First-principles data

We ran DFT-LDA on orthorhombic Bi6 Ca4 O13 (space group Amm2, no. 38) and found that its directionally averaged hole effective mass (harmonic mean) is 1.213 m_0. When rhombohedral Ni1 Si4 Ti1 (space group R$\bar{3}$m, no. 166) is calculated with PET-OMat-S (machine-learned potential) (remark: without LO-TO splitting), the ω$_{max}$(Γ) is 390 1/cm. When tetragonal Ir1 Ru1 W2 (space group P4/mmm, no. 123) is calculated with DFT-LDA, the atomic volume is 14.4 A^3/atom. When rhombohedral Ge1 S3 Sb1 (space group R$\bar{3}$, no. 148) is calculated with SevenNet-l3i5+D3(BJ) (machine-learned potential), the incompressibility is 31 GPa. When monoclinic Cl6 P1 Rb1 (space group C2/m, no. 12) is calculated with r²SCAN, the lowest optical-branch frequency at the BZ center (negative for an imaginary mode) is 33.12 1/cm. When hexagonal Ge1 Ni1 Zr1 (space group P6$_{3}$mc, no. 186) is calculated with MS-B86bl, the computed VBM–CBM gap is 0.00 eV. When tetragonal Ni2 Pd1 V1 (space group P4/mmm, no. 123) is calculated with PBEsol+SOC, the computed VBM–CBM gap is 0.00 eV. We ran GGA-PBEsol on cubic Ni2 Si1 Ti1 (space group Fm$\bar{3}$m, no. 225) and found that its lowest optical-branch frequency at the BZ center (negative for an imaginary mode) is 109.7 1/cm. We ran AM05 on hexagonal Al1 Na1 Si1 (space group P$\bar{6}$m2, no. 187) and found that its E$_{form}$ is 0.09 eV/atom. We ran GGA-PBEsol on ZrNiSi4 (space group R-3m) and found that its E$_{form}$ is -0.49 eV/atom. We ran GGA-PBEsol on tetragonal Ac1 K1 Pb2 Se4 (space group I4/mmm, no. 139) (remark: without LO-TO splitting) and found that its ω$_{max}$(Γ) is 191 1/cm. When Cu5ZnSe (space group P4/mmm) is calculated with SevenNet-l3i5 (machine-learned potential), the atomic volume is 13.9 A^3/atom. When tetragonal Al4 In1 Ir5 (space group P4/mmm, no. 123) is calculated with BEEF-vdW, the average DOS within approximately ±0.2 eV of the Fermi level is 0.251 states/eV per atom. We ran r²SCAN on orthorhombic As4 Ga3 In1 (space group Pmm2, no. 25) and found that its atomic volume is 24.1 A^3/atom. We ran PBEsol+SOC on DyIrSi3 (space group I4mm) (+1% uniaxial strain along [100]) and found that its average DOS within approximately ±0.2 eV of the Fermi level is 1.550 states/eV per atom, its max. atomic spin moment m$_{s}$ is 4.500 μB and its magnitude of the largest atomic orbital magnetic moment is 2.865 μB. Experimentally, unstrained DyIrSi3 (I4mm) has an ordered moment of 8.7 μB (for Dy, average moment, incommensurate modulated structure, 161Dy Mossbauer). We ran r²SCAN on tetragonal Al5 Rh1 Zr1 (space group P4/mmm, no. 123) and found that its ab-plane electron-phonon resistivity at room temperature is 9.844 μΩ·cm, its e-ph resistivity at room temperature (I ∥ c) is 13.93 μΩ·cm, its electron-phonon coupling constant λ is 0.272 and its electron MFP at room temperature is 14.86 nm. We ran GGA-PBEsol on hexagonal S1 Zn1 (space group P6$_{3}$mc, no. 186) and found that its atomic volume is 19.2 A^3/atom. When S1 Zn1 (P63mc) is measured, the volume is 19.78 Å³/atom (16-layer polytype, diffraction). When monoclinic Ag2 Ga2 S3 Te1 (space group C2, no. 5) (+1.5% (010) biaxial strain) is calculated with HSE, the longest center-to-vertex distance in the Ag coordination polyhedron is 2.785 Å and the lattice strain Δd/d$_{0}$ of the (010) planes is -1.839 %. When cubic Cu1 Hf2 Pd1 (space group Fm$\bar{3}$m, no. 225) is calculated with GGA-PBEsol (remark: without LO-TO splitting), the ω$_{max}$(Γ) is 141 1/cm. We ran HSE03+SOC on orthorhombic Ca2 Ir1 N2 Rh1 (space group Pmmm, no. 47) and found that its atomic volume is 16.4 A^3/atom. When Sc3HfZr2Ru6 (space group Immm) is calculated with optB86b-vdW, the average DOS within approximately ±0.4 eV of the Fermi level is 0.525 states/eV per atom. We ran r²SCAN-L on monoclinic Al6 Ta1 Ti4 W1 (space group C2/m, no. 12) and found that its E$_{form}$ is -0.35 eV/atom. When orthorhombic Cd1 O4 Zn3 (space group Amm2, no. 38) is calculated with TM (remark: doubtful: the cell isn't fully relaxed), the atomic volume is 13.6 A^3/atom. We ran r²SCAN on Sr2VWO6 (space group Fm-3m) (remark: not the ground state; doubtful; without LO-TO splitting) and found that its ω$_{max}$(Γ) is 709 1/cm.